Computed values

c-HfO2 by rSCAN -> computed energy band gap 4.38 eV; vs measured: HfO2 (monoclinic, P21/c): band gap = 6.0 eV (approximate)
tetragonal copper yttrium gallium sulfide Cu2YGaS4 in I-4 by SevenNet-l3i5 (machine-learned potential) -> ΔEf -0.87 eV/atom
hexagonal lithium silver tantalum oxide Li2AgTaO4 in P-6m2 by PET-MAD-S 1.6 (machine-learned potential) (remark: without LO-TO splitting) -> top zone-centre optical mode 730 1/cm
tetragonal ZrGeTe in P4/nmm, ε_[001] = +2.4%, uniaxial by r2SCAN+rVV10 -> ΔE vs. the undeformed cell 1.044 meV per atom, tension-positive uniaxial stress 0.071 GPa
triclinic Ag3NiB3O7 in P-1 by DFT (r2SCAN) -> largest local magnetic moment (spin contribution) 1.700 μ_B
Fe2PBi in P-6m2, at 7.5 GPa by DFT (PBE) -> average nearest-neighbor distance ⟨dNN⟩ 2.377 Å
ilmenite NaSbO3 in R-3 by revPBE -> average volume per atom 14.5 Å³ per atom; vs measured: volume = 12.92 Å³/atom (diffraction)
NbVN2 in P-6m2 by DFT (PBEsol) -> ΔEf -1.32 eV/atom
orthorhombic Al4PAs2Sb in Pmm2, ε_[100] = +2.4%, uniaxial by DFT (PBEsol) -> lattice constant a 4.163 Å, unit-cell parameter b 8.146 Å, lattice parameter c 5.651 Å, volumetric mass density 3.557 g/cm3, average nearest-neighbor distance ⟨dNN⟩ 2.449 Å, shortest Sb–neighbor distance in the first coordination shell 2.623 Å
orthorhombic Ir-Cu-Al compound IrCuAl4 in Cmmm by DFT (r2SCAN) -> density of states within about 0.2 eV of the Fermi energy 0.336 states/eV per atom
orthorhombic B2AlSb3 in C2221 by PET-OMAD-S+D3(BJ) (machine-learned potential) -> average volume per atom 20.6 Å³ per atom
orthorhombic Ba-Zn-Bi compound Ba2ZnBi2 in Ibam by HSE06@PBE -> computed lowest direct band-gap energy E_dir 0.766 eV
Sc2InAl2N5 in Immm, -3% uniaxial strain along [100] by PET-OMat-S (machine-learned potential) -> average volume per atom 10.6 Å³ per atom
trigonal CdZnSeTe in P3m1, ε_[1-100] = -1.5%, uniaxial by DFT (PBE) -> lattice constant a 4.320 Å, lattice parameter c 7.168 Å, volumetric mass density 5.452 g/cm3, average nearest-neighbor distance ⟨dNN⟩ 2.575 Å, shortest Se–neighbor distance in the first coordination shell 2.485 Å, largest Se–ligand distance in the first coordination shell 2.678 Å
orthorhombic AlB3N4 in Pmm2, 4 GPa by PBE+D3(BJ) -> average volume per atom 9.1 Å³ per atom
tetragonal titanium niobium oxide TiNbO4 in P-4m2 by DFT (PBE) -> average volume per atom 10.6 Å³ per atom